First-principles data

As measured, LaCuO3 (R-3c) has a volume of 11.54 Å³/atom (diffraction). Calculations on LaCuO3 (R-3c) with r2SCAN+rVV10 yield a volume of 11.4 Å³ per atom.